Calculated properties

When TaSbO4 (Pna21) is measured, the band gap is 3.7 eV (powder, diffuse reflectance). HSE06 gives TaSbO4 (Cc) a calculated minimum direct band gap of 3.88 eV and a calculated Eg (with SOC) of 3.77 eV.
HSE06 predicts that RuOCl2 (Immm) has a calculated minimum direct band gap of 2.18 eV.
HSE06 gives SnBi2Po2Te2 (R-3m) a calculated minimum direct band gap of 0.42 eV.
r2SCAN gives CaIn3P3 (P3m1) a calculated minimum direct band gap of 1.01 eV.
HSE06 predicts that CaBi2Br2 (P-3m1) has a calculated minimum direct band gap of 1.00 eV.
HSE06 predicts that CsBiO2 (C2/c) has a calculated minimum direct band gap of 3.44 eV, a density of 6.13 g/cm³ and an energy above the convex hull of competing phases of -21 meV per atom.
HSE06 predicts that RbBiTe2 (R-3m) has a calculated minimum direct band gap of 1.80 eV.
HSE06 gives PtSiS (P213) a calculated minimum direct band gap of 2.21 eV.
HSE06 predicts that LiAlC (P63mc) has a calculated minimum direct band gap of 3.90 eV.
HSE06 gives Cs2AuF (R-3m) a calculated minimum direct band gap of 3.23 eV.
HSE06 gives Zn3In2Se6 (R3) a calculated minimum direct band gap of 1.89 eV.
HSE06 predicts that LuAgMgS3 (P3m1) has a calculated minimum direct band gap of 2.21 eV.
HSE06 gives CdGaSbSe (R3m) a calculated minimum direct band gap of 0.97 eV.
HSE06 predicts that SnP2S6 (R3) has a calculated minimum direct band gap of 2.52 eV, a density of 2.65 g/cm³ and an energy above the convex hull of competing phases of -27 meV per atom.
HSE06 gives K2O2 (Immm) a calculated minimum direct band gap of 4.13 eV.
HSE06 gives LiAsF6·3H2O (P63mc) a calculated minimum direct band gap of 6.27 eV.